Computed values

Within optB86b-vdW, an IrNi2Cu(1 1 0) slab [Pmmm] (8.5 Å film) (remark: doubtful: it includes the strain energy of another functional's geometry) is found to have a specific surface energy of 2.3 J m⁻².
A neutral Zn vacancy (VZn) (site 1 of 2) in BeZn3O4 [I-42m] (32-atom cell, from the pure elements) was studied in BLYP (remark: doubtful: it includes the strain energy of another functional's geometry), where its formation enthalpy equals 4.5 eV.
Within HSE06@PBE, an ordered Si0.5Sn0.5(11-20) slab [P63mc] (6.3 Å film, hydrogen-capped) is found to have an E_vac − E_VBM of 5.4 eV.
An isolated sheet of Bi2Te3 was studied in PBE0@PBE, where its E_vac − E_VBM equals 6.1 eV.
Within r2SCAN, Hf substituting for Ti in C54 TiSi2 [Fddd] (1 in 12) is found to have an electronic density of states near the Fermi level (within about 0.4 eV) of 0.329 states/eV per atom.
A Pt atom occupying a Ni lattice site (PtNi) in RuNi [R-3m] (1 in 16) was studied in PBEsol, where its electronic density of states near the Fermi level (within about 0.4 eV) equals 1.480 states/eV per atom.
Neutral Sn on the Se site (SnSe) in a sheet of ordered SnSe0.5S1.5 (36-atom cell, from the pure elements) was studied in PBE, where its formation enthalpy equals 1.1 eV.
Pt5InP [P4/mmm] was studied in PBEsol, where its length of lattice vector a equals 3.947 angstrom and its c-axis lattice parameter equals 6.977 angstrom. In experiments on it, a = 3.947, c = 6.974 Å (tetragonal 1-5-1 layered structure, 300 K, synchrotron powder XRD).
Within PBEsol, a Ge atom occupying a Sb lattice site (GeSb) in La2Sb [I4/mmm] (under +1.6% of biaxial strain in the (001) plane, 10% Ge) is found to have a length of lattice vector a of 4.646 angstrom, a c-axis lattice parameter of 17.73 angstrom, a mean distance between the dopant and its 9 nearest neighbours of 3.269 angstrom and a relative change in mean atomic volume of -0.575 %.
Within PBEsol, a Sn atom occupying a W lattice site (SnW) in HfWN2 [P-6m2] (1 in 9) is found to have a substitution energy E_sub of 3.9 eV.
a MnP-type VS(1 0 0) slab (8.8 Å film) was studied in PBE, where its specific surface energy equals 1.0 J m⁻².
Within r2SCAN, TaNbN [P31m] is found to have an electronic density of states near the Fermi level (within about 0.4 eV) of 0.374 states/eV per atom.